According to PBEsol, SrRhNiSb₂ in No. 129 has a theoretical bandgap energy of 0.00 eV.
At the PBE0@PBE level, InAl₃Ga₂PAs₅ in No. 8 shows a theoretical bandgap energy of 2.43 eV.
According to WC, TaNbPd₄ in No. 65 has a theoretical bandgap energy of 0.00 eV.
At the optB88-vdW level, a (001) film of Nb₂VC₂ (about 11 Å thick (on the ordered crystal's own axes), with W for the outermost V) shows a theoretical bandgap energy of 0.00 eV.
According to HSE06, the (110) surface of ZrGeO₄ in No. 141 (11.9 Å film) has a theoretical bandgap energy of 5.51 eV.
According to r2SCAN+D3(BJ), the (110) surface of Sr₂SiO₄ in No. 11 (7.7 Å film) has a theoretical bandgap energy of 3.18 eV.
When CdO (Fm-3m) is measured, the band gap is 0.84 eV (100 K, thermoreflectance). According to HSE06, CdO in Pm-3n has a theoretical bandgap energy of 1.55 eV.
At the HSE06 level, the (110) surface of Mn₂Au₃Al in No. 99 (4.8 Å film) shows a theoretical bandgap energy of 0.00 eV.
According to evGW0@r2SCAN, AuN₂Se in No. 2 has a theoretical bandgap energy of 2.57 eV.
At the LDA level, the (10-10) surface of Y₃AsS₂ in No. 164 (10.2 Å film) shows a theoretical bandgap energy of 0.00 eV.
At the HSE12 level, the (100) surface of Ba₂Au₅Ga in No. 107 (13.0 Å film) shows a theoretical bandgap energy of 0.00 eV.
According to SG4, the (110) surface of ZrPtIn in No. 216 (9.0 Å film) has a theoretical bandgap energy of 0.00 eV.
At the HSE06 level, Ta2W2Mo in R-3m shows a theoretical bandgap energy of 0.00 eV.
According to PBEsol+DMFT, Fe₂Ir₃ in No. 166 has a theoretical bandgap energy of 0.00 eV.
According to HSE06, KH2N in P21212 has a theoretical bandgap energy of 3.77 eV.
According to HSE06, Hg₂Al₃GaSe₄ in No. 8 has a theoretical bandgap energy of 1.82 eV.